r²SCAN predicts that avogadrite (KBF4) (Pnma) has a calculated minimum direct energy gap of 9.26 eV.
HSEsol predicts that AgBr2 (C2/m) has a calculated minimum direct energy gap of 2.19 eV, a crystal density of 4.43 g/cm3 and an energy relative to competing phases of 19 meV atom⁻¹.
r2SCAN+U gives Ba2 Co1 O3 (C2/c, No. 15) a calculated minimum direct energy gap of 2.92 eV.
HSE predicts that Fe2 Rb1 S3 (Cmcm, No. 63) has a calculated minimum direct energy gap of 2.48 eV.
r2SCANh gives Ca2 N2 Zn1 (I4/mmm, No. 139) a calculated minimum direct energy gap of 1.97 eV, a crystal density of 3.62 g/cm3 and an energy relative to competing phases of -108 meV atom⁻¹. As measured, Ca2 N2 Zn1 (I4/mmm) has a smallest direct gap of 1.9 eV (crystalline Ca2 N2 Zn1, powder).
HSE predicts that Cu1 F5 Rb2 (P4/mmm, No. 123) has a calculated minimum direct energy gap of 3.58 eV and a crystal density of 3.61 g/cm3.
HSE predicts that Cl2 Tl1 (I41/a, No. 88) has a calculated minimum direct energy gap of 3.09 eV.
LAK predicts that P2 Sr2 Zn1 (Cmc21, No. 36) has a calculated minimum direct energy gap of 1.40 eV.
r2SCAN0 predicts that magnesium metasilicate (Pna21, No. 33) has a calculated minimum direct energy gap of 8.11 eV, a crystal density of 3.22 g/cm3 and an energy relative to competing phases of 7 meV atom⁻¹. Experiment gives MgSiO3 (enstatite, Pbca) a band gap of 8.8 eV (300 K, normal-incidence specular reflectance) and a density of 3190 kg/m³.
r2SCAN+U predicts that Br1 Cl1 Cr1 (C2/c, No. 15) has a calculated minimum direct energy gap of 1.84 eV.
HSE gives F4 Na1 Tl1 (I41/amd, No. 141) a calculated minimum direct energy gap of 3.91 eV.
HSE predicts that KN3 (P3121) has a calculated minimum direct energy gap of 6.11 eV, a crystal density of 1.91 g/cm3 and an energy relative to competing phases of 21 meV atom⁻¹. Experimentally, KN3 (I4/mcm) has a density of 2.04 g/cm³ (293 K).
r²SCAN predicts that NaMnV2S6 (C2/m) has a calculated minimum direct energy gap of 0.32 eV.
HSE gives In1 Rb1 Se6 Sn2 (Cmcm, No. 63) a calculated minimum direct energy gap of 1.85 eV.
HSE gives hieratite (KSF) a calculated minimum direct energy gap of 9.59 eV, a crystal density of 2.66 g/cm3 and an energy relative to competing phases of -76 meV atom⁻¹. As measured, it has an optical gap of 9.6 eV (powder, 7.3 K, exciton peak in synchrotron VUV luminescence excitation spectrum) and a density of 2.66 g/cm³ (cubic).
r2SCAN+U gives NaMnP2O7 (C2) a calculated minimum direct energy gap of 1.10 eV.
r2SCAN+rVV10 predicts that antifluorite dipotassium hexachlororhenate (Fm-3m, No. 225) has a calculated minimum direct energy gap of 1.92 eV.
HSE gives strontium selenate (Cmcm, No. 63) a calculated minimum direct energy gap of 6.33 eV.
HSE predicts that Li2BeSiO4 (C2221) has a calculated minimum direct energy gap of 7.69 eV.
r²SCAN predicts that Ag1 F4 Fe1 (R3, No. 146) has a calculated minimum direct energy gap of 1.19 eV.
r2SCAN+U predicts that Cr2 F6 Li1 (P321, No. 150) has a calculated minimum direct energy gap of 1.40 eV.
r²SCAN gives F6 K1 Pd2 Rb1 (Fm-3m, No. 225) a calculated minimum direct energy gap of 2.17 eV.
GGA-PBE predicts that Cs1 F3 Pd1 (P63/mmc, No. 194) has a calculated minimum direct energy gap of 1.28 eV.
r2SCAN+rVV10 predicts that Os2 Si1 Zr1 (Fm-3m, No. 225) has a calculated minimum direct energy gap of 1.19 eV.
r2SCAN+D4 predicts that ThSCl2 (Pnma) (no spin) has a calculated minimum direct energy gap of 2.70 eV.
r2SCANh gives β-sodium metagallate a calculated minimum direct energy gap of 4.45 eV, a crystal density of 3.98 g/cm3 and an energy relative to competing phases of -120 meV atom⁻¹. Experiment gives it a density of 3.91 g/cm³ (β-NaFeO2 type).
r2SCAN0 gives Ba2CaF6 (I4/mmm) a calculated minimum direct energy gap of 9.78 eV, a crystal density of 4.54 g/cm3 and an energy relative to competing phases of 58 meV atom⁻¹.
HSEsol predicts that K3NaS2 (P42/mcm) has a calculated minimum direct energy gap of 3.22 eV, a crystal density of 1.87 g/cm3 and an energy relative to competing phases of 40 meV atom⁻¹.
HSE predicts that H6 Pt1 Sr2 (Cmce, No. 64) has a calculated minimum direct energy gap of 2.12 eV.
HSE predicts that Ba3 Cl2 In2 S5 (Imm2, No. 44) has a calculated minimum direct energy gap of 2.56 eV.
r2SCANh predicts that PtSiS (P21/c) has a calculated minimum direct energy gap of 1.83 eV and a crystal density of 8.59 g/cm3.
HSE gives Cr3 O8 (P-1, No. 2) a calculated minimum direct energy gap of 2.31 eV and a crystal density of 2.73 g/cm3.